compound, symmetry, functional, V/N [Å³ per atom], measured
ZrHf2N, Cmmm, r²SCAN+SOC, 17.6, -
TiTe2, Fd-3m, PBEsol, 26.3, TiTe2 (P-3m1): volume = 26.76 Å³/atom (diffraction)
Sr2ZnSbBi, Pmmn, PBEsol, 31.7, -
Tl2SnMg2Te4, C2/m, r²SCAN, 34.0, -